Computed values

Formula & Symmetry & System & measured & Theory & Volume per atom [Å³ per atom] \\
\hline
orthorhombic KNa2MgH5 & Immm & - & - & AM05 & 14.2 \\
tetragonal YPt2Si2 & I4/mmm & - & - & HSE06 & 17.0 \\
CaYZn2 & Fm-3m & - & - & rMS-RPBEl & 24.0 \\
Nb2MoRu4Ir & P4/mmm & - & - & BEEF-vdW & 15.2 \\
tetragonal MgZrRh & P4/nmm & - & - & HSE06 & 18.1 \\
cubic TaNbCo6 & Fm-3m & - & - & vdW-DF3-opt2 & 11.7 \\
trigonal Cd5Hg3S8 & P3m1 & under biaxial strain of -1% in the (0001) plane & - & PBEsol & 24.7 \\
cubic Nb2VMo & Fm-3m & - & - & BEEF-vdW & 16.4 \\
tetragonal In2At3 & I41/amd & - & - & PBEsol & 38.4 \\
coesite (SiO2) & - & - & volume 11.38 Å³/atom (diffraction) & BKS (force field) & 11.6 \\
Ni3Sn & I4/mmm & - & Ni3Sn (Fm-3m): volume 13.37 Å³/atom (diffraction) & PBEsol & 12.4 \\
rhombohedral Ca3Sb2S4Te2 & R-3m & under biaxial strain of +1.5% in the (0001) plane & - & r2SCAN+D3(BJ) & 26.6 \\
cubic Cs2LiTlCl6 & Fm-3m & - & - & r²SCAN & 28.5 \\
FeAuF6 & R-3 & - & - & HSE06 & 14.6 \\
monoclinic Mg6Ti2NbPb3 & C2/m & - & - & LDA & 19.7 \\
gamma-CsPbI3 & Pnma & +0.5% biaxial strain in the (001) plane & unstrained CsPbI3 (Pnma): volume 44.51 Å³/atom (295 K, diffraction) & MACE-MPA-0 (machine-learned potential) & 48.9 \\
trigonal In3AlAs2Sb2 & P3m1 & - & - & r²SCAN & 30.3 \\
tetragonal Pd8TeS & P-4 & under biaxial strain of -2.4% in the (001) plane & - & r²SCAN & 15.9 \\
tetragonal WRh2Cu & I4/mmm & - & - & r2SCAN+SOC & 13.6 \\
rhombohedral HfZrNbN2 & R3m & - & - & r²SCAN & 13.5 \\
rhombohedral Lu2SnN & R-3m & - & - & rev-vdW-DF2 & 19.0 \\
rhombohedral AuGaS2 & R-3m & - & - & PET-OMAD-S (machine-learned potential) & 19.7 \\
hexagonal ScCuSn & P63mc & - & - & HSE06 & 19.2 \\
HgZn4Te5 & R3m & at 2 GPa & - & LDA & 28.2 \\